First-principles data

Compound	Symmetry	System	Method	Remark	Result	observed
Y6InAlN8	C2/m	+1.5% uniaxial strain along [100]	PET-OMAD-S (machine-learned potential)	without LO-TO splitting	ω_max(Γ) 596 cm-1	-
beta-CoGa	-	-	PBEsol	-	V/N 11.4 Å³ per atom	volume 11.98 Å³/atom (diffraction)